Calculated properties

| formula | symmetry | case | functional | remark | result | expt. |
|---|---|---|---|---|---|---|
| CsYIn$_2$Br$_3$Cl$_3$ | P1, No. 1 | - | HSE06 | - | formation energy -1.69 eV per atom | - |
| ordered MgS$_{0.4}$Te$_{0.6}$ | I$\bar{4}$m2, No. 119 | +3.6% shear strain between [110] and [001] | r²SCAN | - | lowest optical phonon at the zone centre (negative if imaginary) 44.03 cm⁻¹; mean electronic relative permittivity 4.654; long-wavelength refractive index (mean over directions) 2.157 | - |
| BaBi$_2$O$_4$ | C2/m, No. 12 | +2.4% biaxial strain in the (100) plane | r2SCAN+D3(BJ) | - | energy relative to the unstrained cell 4.971 meV/atom; mean in-plane stress, positive in tension 1.662 GPa | - |
| Ag$_2$TiSe$_3$ | Imm2, No. 44 | on the lattice of Ag2SnSe3 | PBEsol+DMFT | - | computed band gap 0.74 eV | - |
| WPt2 | Immm | +1% biaxial strain in the (001) plane | r²SCAN | without LO-TO splitting | highest zone-center phonon frequency 189 cm⁻¹ | - |
| VAg | Pmma, No. 51 | - | PBEsol | without LO-TO splitting | highest zone-center phonon frequency 230 cm⁻¹ | - |
| Ta$_2$Se | P4/nmm, No. 129 | -2.4% uniaxial strain along [110] | HSE06+D3(BJ) | - | volume 17.0 Å³ per atom | unstrained Ta2Se (P4/nmm): volume 18.67 Å³/atom (diffraction) |
| NiAgAl | Cmcm, No. 63 | - | HSE06 | doubtful: it relaxed to a cell whose proportions differ from the given one's by over 8%; without LO-TO splitting | highest zone-center phonon frequency 317 cm⁻¹ | - |